Computed values

PET-OMat-S (machine-learned potential) gives fcc Cu (uniaxial strain ε = +3% along [111]) an E(ε) − E(0) of 6.075 meV atom⁻¹ and a uniaxial stress (tension positive) of 5.406 GPa.
DFT-LDA gives LuInTa2O8 (lutetium indium tantalum oxide) [P2] a me* of 2.02 m_0.
PET-OMat-S (machine-learned potential) gives ordered Ta0.5Nb0.5As [Imm2] (remark: without LO-TO splitting) an ω_max(Γ) of 271 1/cm.
GGA-PBEsol predicts that Hf3Ni2Si3 (hafnium nickel silicide) [Cmcm] (under biaxial strain of +0.8% in the (010) plane) has an atomic volume of 15.0 Å³ per atom. In the lab, unstrained Hf3Ni2Si3 (Cmcm) shows a volume of 15.35 Å³/atom (diffraction).
revPBE gives B6P3AsSb2 [Pm] a calculated Eg of 0.57 eV.
r²SCAN predicts that LiV2O4 (lithium vanadium oxide) [P2/m] has a maximum site-projected spin moment of 1.545 μ_B.
GGA-PBE gives ordered Si3.5Ge1.5C2 [R3m] an atomic volume of 14.2 Å³ per atom.
MACE-MPA-0 (machine-learned potential) predicts that PtPdSi2 (platinum palladium silicide) [Cc] has a ΔHf of -0.63 eV/atom.